Simulation summary

According to r²SCAN+rVV10, B2 BrCs (remark: without LO-TO splitting) has a maximum zone-center phonon frequency (no LO-TO splitting) of 79 cm^-1. Measurements on it find a highest zone-centre phonon of 76.39 cm⁻¹ (measured phonon dispersion).